Q: What does PBEsol give for rhombohedral Hf2InC (hafnium indium carbide) (R3m, No. 160)?
A: The volume per atom is 17.2 Å^3/atom.

Task: estimate the HSE06 result for an aluminum-on-zinc substitution in tetragonal Ga3 La2 Rh4 Zn1 (P-4m2, No. 115) (1-in-4 replacement) (remark: doubtful: it includes the strain energy of another functional's geometry).
Answer: ΔE_sub -0.83 eV

Q: What does r2SCAN give for a manganese-on-vanadium substitution in trirutile Ta2VO6 (1-in-4 replacement) (remark: not the ground state)?
A: The ΔE_sub is 0.74 eV.

Q: What does r2SCAN give for tetragonal ordered AlP0.25As0.5Sb0.25 (I-4, No. 82)?
A: The volume per atom is 23.7 Å^3/atom.

Task: estimate the r2SCAN result for Ir substituting for Se (site 2 of 2) in GaSe (P-6m2) (25% Ir) (remark: doubtful: the moment doesn't fit the electron count, so bands are partly filled on this k-mesh).
Answer: total magnetic moment per cell 0.526 μB and maximum local spin moment 0.536 μB

Q: What does r2SCAN+D3(BJ) give for Mo3VS4Te4 (Pm)?
A: The N(E) within ~0.4 eV of E_F is 0.327 states/eV per atom.

Q: What does HSE06 give for BiSO (I4/mmm) (remark: doubtful: it includes the strain energy of another functional's geometry)?
A: The heat of formation is -0.73 eV atom⁻¹.

Q: What does MACE-MPA-0 (machine-learned potential) give for Ti4CuAg11 (Pm-3m)?
A: The bulk elastic modulus is 89 GPa.

Q: What does PET-OMat-S (machine-learned potential) give for orthorhombic Ag1 Al1 Cu2 (Pmmn, No. 59)?
A: The G_H is 39.19 GPa, the Young's modulus (Voigt–Reuss–Hill average) is 106.0 GPa, the Poisson's ratio (Hill) is 0.352, the polycrystalline P-wave velocity is 4.688 km s⁻¹, the aggregate shear-wave velocity V_S is 2.242 km s⁻¹ and the θ_D^el is 311.8 K.

Task: estimate the HSE06 result for an indium-on-magnesium substitution in tetragonal Al1 Mg1 Pt2 (I4/mmm, No. 139) (1-in-8 replacement).
Answer: ΔE_sub 1.46 eV

Q: What does rMS-RPBEl give for a neutral iron-on-tantalum antisite in cubic Fe4 In1 Ta1 (F-43m, No. 216) (24-atom supercell, referenced to the pure elements) (remark: doubtful: it includes the strain energy of another functional's geometry)?
A: The formation energy E_f is 1.10 eV.

Q: What does LDA give for a (100) slab of tetragonal In1 Sc1 Zr1 (I4mm, No. 107) (6.6 Å thick layer)?
A: The N(E) within ~0.2 eV of E_F is 1.471 states/eV per atom.

Q: What does HISS give for monoclinic Co1 Fe1 Pd4 Pt3 (Cm, No. 8) (remark: doubtful: it includes the strain energy of another functional's geometry)?
A: The enthalpy of mixing ΔH_mix from the C2/m end members FePd4Pt4 and FePd4Co4 is -71.43 meV per atom.

Task: estimate the PBEsol result for orthorhombic As1 Te3 Y4 (Cmmm, No. 65).
Answer: N(E) within ~0.4 eV of E_F 0.441 states/eV per atom

Q: What does r2SCAN give for a (001) slab of tetragonal Ni4 P2 Ta1 (P42/mnm, No. 136) (3.5 Å thick layer)?
A: The surface energy σ is 2.03 J/m2.

Experiment gives Cu1 O2 Sr1 (Cmcm) an optical gap of 1.42 eV (roughly, for light polarised along the Cu–O chains, at 300 K, by optical absorption and photoreflectance, on a single crystal).
Q: What does HISS give for a (100) slab of orthorhombic Cu1 O2 Sr1 (Cmcm, No. 63) (8.9 Å thick layer)?
A: The calculated E_g is 0.00 eV.

Task: estimate the rev-vdW-DF2+U result for a cerium-on-thorium substitution in a sheet of H2 S2 Se1 Th2 (12.5% Ce substitution) (remark: doubtful).
Answer: ionization potential (IP) 7.33 eV

Q: What does r2SCAN give for Au substituting for Co in CaCoSi (P4/nmm) (1 in 8)?
A: The N(E) within ~0.4 eV of E_F is 0.561 states/eV per atom.

Q: What does r2SCAN give for a germanium-on-phosphorus substitution in orthorhombic Hf1 P2 S6 (Fdd2, No. 43) (1-in-8 replacement)?
A: The ΔE_sub is 1.36 eV.

Q: What does optB88-vdW give for a bismuth-on-palladium substitution (11-fold site) in trigonal Ge1 Pd2 (P31m, No. 157) (1-in-18 replacement) (remark: doubtful: it includes the strain energy of another functional's geometry)?
A: The ΔE_sub is 2.01 eV.

Task: estimate the HSE06 result for the (101) surface of RhCu (I41/amd) (9.9 Å film).
Answer: work function 4.89 eV

In the lab, CaRuO3 (Pnma) shows a volume of 11.29 Å³/atom (diffraction).
Task: estimate the HSEsol result for hexagonal CaRuO3 (calcium ruthenium trioxide) (P6322, No. 182).
Answer: volume per atom 12.9 Å^3/atom

Q: What does r2SCAN+D3(BJ) give for an atomically thin sheet of monoclinic Hf2 S4 Se2 Zr1 (C2, No. 5) (1-layer)?
A: The cleaving energy is 0.32 J/m2.

Task: estimate the SevenNet-l3i5 (machine-learned potential) result for a gallium-on-tin substitution in tetragonal Cd3 Se4 Sn1 (I-42m, No. 121) (1-in-4 replacement).
Answer: ΔE_sub -0.48 eV